At the r2SCAN+SOC level, B1 HfN shows an electronic DOS in a window of about ±0.2 eV centered on the Fermi energy of 0.292 states/eV per atom and a Fermi-surface average of v$_{F}$ of 11.01 10⁵ m/s.

According to DFT-PBE, CoRu$_{2}$W (P4/mmm) has an electronic DOS in a window of about ±0.2 eV centered on the Fermi energy of 0.859 states/eV per atom, a Fermi-surface average of v$_{F}$ of 3.875 10⁵ m/s, a G$_{VRH}$ of 161.1 GPa, a Hill-averaged Young's modulus of 409.6 GPa, a C$_{11}$ of 450.4 GPa and a C$_{12}$ of 197.7 GPa.

According to r2SCAN+rVV10, MoO3-II (P21/m) (+0.8% uniaxial strain along [010]) (remark: without LO-TO splitting) has a highest optical phonon frequency at Γ of 1047 cm^-1. When unstrained MoO3 (alpha, orthorhombic layered, Pnma) is measured, the highest zone-centre phonon is 992 cm⁻¹ (300 K, micro-Raman).

According to WC, MoO$_{9}$W$_{2}$ (Cmmm) (remark: doubtful: it includes the strain energy of another functional's geometry) has a heat of formation of -2.10 eV per atom.

At the DFT-r2SCAN level, Mg$_{2}$S$_{3}$SeZn$_{2}$ (P3m1) shows a lowest ω$_{opt}$(Γ) (< 0 if imaginary) of 46.74 cm^-1.

According to DFT-r2SCAN, NbO$_{6}$SbTi (P-1) (+1% equibiaxial strain in (001), other strain components zero) (remark: doubtful) has an electron band mass of 1.92 m0.

At the DFT-PBE level, cubic SrTiO3 (Pm-3m) shows a heat of formation of -3.16 eV per atom. In the lab, it shows a formation enthalpy of -398.9 kcal/mol.

At the DFT-PBE level, HfO$_{4}$Ti (P-42$_{1}$m) ((110)-plane biaxial strain: -1.6%) shows a cell length a of 4.739 angstrom, a lattice parameter c of 6.115 angstrom, a ρ$_{calc}$ of 7.024 g/cm³, an average nearest-neighbor distance ⟨d$_{NN}$⟩ of 1.968 angstrom, a distance from titanium to the closest atom in its first coordination shell of 1.932 angstrom and a d$_{max}$ from Ti to its first coordination shell of 2.038 angstrom. Experiment gives unstrained HfO4Ti (Pbcn) a density of 7.21 g/cm³.

At the PW91 level, BC8 Si shows a bulk modulus of 83 GPa. Experiment gives it a bulk modulus of 117 GPa (Si-III (bc8), pressure derivative fixed at 5, compression).

At the DFT-PBE level, CrKSe$_{2}$ (R3m) shows an atomic volume of 24.2 A^3/atom.

At the DFT-HSE06 level, a sheet of Bi2S3 shows a calculated min. direct gap of 2.036 eV.

According to DFT-r2SCAN, γ-N$_{4}$Si$_{3}$ has a cell length a of 7.730 angstrom, a ρ$_{calc}$ of 4.034 g/cm³, an average nearest-neighbor distance ⟨d$_{NN}$⟩ of 1.803 angstrom, a distance from silicon to the closest atom in its first coordination shell of 1.773 angstrom and a d$_{max}$ from Si to its first coordination shell of 1.877 angstrom. In the lab, it shows a = 7.8 Å (γ, powder, X-ray diffraction) and a density of 4 g/cm³ (γ).

According to rigid-ion Morse (force field), beta-tridymite O$_{2}$Si (P6$_{3}$/mmc) has an atomic volume of 17.0 A^3/atom. Experiment gives it a volume of 15.23 Å³/atom (diffraction).

According to DFT-r2SCAN, HfMo$_{2}$N$_{4}$V (Pmm2) (in the HfZrMo$_{2}$N$_{4}$ lattice) has an electronic DOS in a window of about ±0.2 eV centered on the Fermi energy of 0.373 states/eV per atom.

According to DFT-PBE, alpha-LiFeO2-type InLiO$_{2}$ (under uniaxial strain of -1% in the [001] direction) has an atomic volume of 11.5 A^3/atom.

At the DFT-PBE level, vacancy-ordered double perovskite Cl$_{6}$Cs$_{2}$Sn ((001)-plane biaxial strain: -2%) (remark: without LO-TO splitting) shows a highest optical phonon frequency at Γ of 284 cm^-1. As measured, unstrained Cl6Cs2Sn (vacancy-ordered double perovskite, Fm-3m) has a highest zone-centre phonon of 308 cm⁻¹ (powder, Raman spectroscopy).

At the DFT-PBE level, a sheet of CrTe2 (+1% uniaxial strain in its plane, at right angles to a shortest lattice vector) shows an electronic DOS in a window of about ±0.2 eV centered on the Fermi energy of 0.550 states/eV per atom, a spin polarization P close to the Fermi level of 64.45 % and a maximum spin magnetic moment on a single atom of 2.895 μ_B.

At the PET-OMat-S (machine-learned potential) level, Al$_{2}$AsP (R3m) ((0001)-plane biaxial strain: -2.4%) shows an atomic volume of 21.4 A^3/atom.

According to DFT-PBE, GePb$_{3}$Sn$_{2}$ (Imm2) has an electronic DOS in a window of about ±0.2 eV centered on the Fermi energy of 0.200 states/eV per atom.

At the DFT-r2SCAN level, monoclinic Cd4 S1 Se1 Te2 (Pm, #6) shows a hole effective mass (harmonic mean over directions) of 0.252 m0.

According to DFT-PBEsol, HfTi3Si4 (Pmmm) (+2% uniaxial strain along [010]) has a d$_{max}$ from Si to its first coordination shell of 2.921 angstrom and a mean lateral strain ε$_{lat}$ of -0.596 %.

At the DFT-PBEsol level, O$_{6}$SnTiZn$_{2}$ (R3) (under uniaxial strain of +1% in the [0001] direction) shows a mean lateral strain ε$_{lat}$ of -0.267 %.

At the DFT-PBE level, BaSe$_{6}$SrTi$_{2}$ (P4/mmm) (remark: doubtful) shows an electronic DOS in a window of about ±0.2 eV centered on the Fermi energy of 0.336 states/eV per atom.

At the MACE-MPA-0 (machine-learned potential) level, CoP$_{2}$Zr (P4/nmm) (uniaxial [001] strain of +3%, laterally clamped) (remark: without LO-TO splitting) shows a highest optical phonon frequency at Γ of 352 cm^-1.